Compound	Space group	System	Theory	Remark	Result	measured
Y8CoAg2	C2/m	-	r²SCAN	-	minimum first-shell coordination distance d_min of Ag 2.871 angstrom; longest Ag bond length in the first coordination shell 3.395 angstrom	-
ordered Mg₀.₇₅Cd₀.₂₅O	Cmmm, No. 65	-	PET-OMat-S (machine-learned potential)	-	incompressibility 144 GPa	-
Ti8NiZn3	P4/mmm	-	PBEsol	-	E_form -0.21 eV/atom	-
Nb₄V₂Mo₃	P3̄m1, No. 164	biaxial ε∥ = +2%, (0001) plane	PBEsol	doubtful	strain energy 9.724 meV per atom	-
Ti₂CoVSi₂	R3m, No. 160	-	r²SCAN	-	C13 78.22 GPa; C33 245.8 GPa; C44 78.75 GPa; highest spin moment of any atom 1.669 μ_B; νH 0.268; longitudinal wave speed cL in a polycrystal 7.175 km/s	-
TiNbSb	Pnma	-	PET-OMat-S (machine-learned potential)	-	average volume per atom 19.5 A^3/atom	-
MoRuIrO6	P-3m1	at 4 GPa	HSE06	-	magnetic moment per atom 0.21 μB/atom	-
MgVI4	C2/m	spins up-up-down	TPSSh	-	magnetic moment per atom 0.17 μB/atom	-
LiBiO₂	P6₃/mmc, No. 194	-	HSE06	-	calculated direct gap Eg,dir 3.408 eV; median optical transition energy 6.903 eV	-
NpSi	P2₁/m, No. 11	-	HSE06	-	DOS near EF (about ±0.4 eV) 0.675 states/eV per atom; highest spin moment of any atom 3.458 μ_B	-
triclinic niobium trisulphide	-	-	r2SCAN+D3(BJ)	-	lattice constant a 4.979 angstrom; unit-cell edge length b 6.742 angstrom; lattice parameter c 9.133 angstrom; density ρ 4.128 g/cm^3; nearest-neighbor distance averaged over all atoms 2.244 angstrom	a = 4.963, b = 6.73, c = 9.144 Å (single crystal, single-crystal X-ray diffraction, on the paper's own axes), density 4.143 g/cm³ (distorted ZrSe3 type)
Ba₄YSbS₈	Cmmm, No. 65	-	GW (G0W0 from HSE06)	-	calculated direct gap Eg,dir 2.035 eV	-
Mo₄Ir₂PtAg	Pmm2, No. 25	-	optB88-vdW	doubtful: it includes the strain energy of another functional's geometry	E_form -0.11 eV/atom	-
ordered Zr₀.₅Ti₀.₂₅Hf₀.₂₅S₂	P3̄m1, No. 164	-	rev-vdW-DF2	-	density ρ 4.300 g/cm^3; nearest-neighbor distance averaged over all atoms 2.527 angstrom; lattice constant a 3.586 angstrom; lattice parameter c 23.07 angstrom; ⟨d⟩ from the Hf site to its 6 NNs 2.537 angstrom	-
Pd₇Al	I4/mmm, No. 139	-	GFN1-xTB (tight binding)	-	C44 40.17 GPa; νH 0.418	-
BaZrN₂	P4/nmm, No. 129	ε_[001] = -1.5%, uniaxial	TASK	-	hole eff. mass (directional harmonic avg.) 0.617 m0	-
C₂₆H₈I₂F₁₄N₂O₄	P1̄, No. 2	-	GW (G0W0 from PBEsol)	-	calculated direct gap Eg,dir 3.386 eV	-
NaTi2O4	Fd-3m	-	SevenNet-l3i5 (machine-learned potential)	-	average volume per atom 11.8 A^3/atom	NaTi2O4 (Pnma): volume 10.51 Å³/atom (diffraction)
RbMg₂Zn₂Bi₃	R3̄m, No. 166	-	PET-MAD-S 1.6 (machine-learned potential)	-	E_form -0.30 eV/atom	-
ordered SrHf₀.₅Zr₀.₅P₂	Imma, No. 74	-	GAM	doubtful: it includes the strain energy of another functional's geometry	total energy minus that of the P2/m configuration in which 46% of pairs are unlike 162.8 meV per atom	-
MgMnO2	P21/m	+0.75% shear strain between [100] and [010]	rigid-ion Morse (force field)	-	strain energy 0.153 meV per atom; shear stress τ 0.639 GPa	-
VMnAl2	P4/mmm	-	LDA	-	magnetic moment per atom 0.50 μB/atom	-
TiPt₂Al	P4/mmm, No. 123	-	EAM (force field)	doubtful: it relaxed to a cell whose proportions differ from the given one's by over 8%	modulus of rigidity (Hill average) 46.51 GPa; Young's modulus (Voigt–Reuss–Hill average) 128.5 GPa; C11 256.7 GPa; C12 128.8 GPa; C13 159.5 GPa; C33 214.4 GPa	-
C6H2B2Cl2O4	P-1	at 2 GPa	evGW@r2SCAN	-	calculated bandgap 6.04 eV	-
CsNaMgPb	Ama2, No. 40	uniaxial [001] strain of +1.5%, laterally clamped	HSE06	-	calculated bandgap 0.00 eV	-
Pb6SSeTe4	Cm	-1% biaxial strain in the (100) plane	HSE06	-	longest Se bond length in the first coordination shell 3.171 angstrom; strain along the (100) plane normal 0.139 %	-
Bi₁₂HfO₂₀	I23, No. 197	-	HSE06	-	calculated bandgap 3.37 eV	-
Nb3MoAl2C2	P3m1	-	HSE12s	-	C33 318.2 GPa; C44 162.1 GPa; νH 0.233; longitudinal wave speed cL in a polycrystal 7.434 km/s; isotropic aggregate VS 4.389 km/s; Debye temperature ΘD from the average sound velocity 600.9 K	-
Fe₂Co₂Al₇	C2/m, No. 12	-	PBEsol	-	DOS near EF (about ±0.4 eV) 0.605 states/eV per atom; spin polarisation near the Fermi level -14.22 %; highest spin moment of any atom 0.947 μ_B	-
C4H6N6O3	C2/c	+1.2% biaxial strain in the (001) plane	HSE06+D3	-	lattice constant a 12.91 angstrom; unit-cell edge length b 8.837 angstrom; lattice parameter c 7.058 angstrom; density ρ 1.673 g/cm^3; nearest-neighbor distance averaged over all atoms 1.144 angstrom; minimum first-shell coordination distance d_min of O 0.992 angstrom	C4H6N6O3 (C2/c): a = 12.844, b = 8.919, c = 6.988 Å (100 K, X-ray diffraction, on the paper's own axes)
Mn3Al2Ge	Cmmm	-	PET-OMat-S (machine-learned potential)	-	lowest Γ-point phonon frequency excluding acoustic modes (imaginary reported as negative) 163.4 cm^-1	-
Ge2SnC2	Ima2	-	PBEsol	-	E_form 0.62 eV/atom	-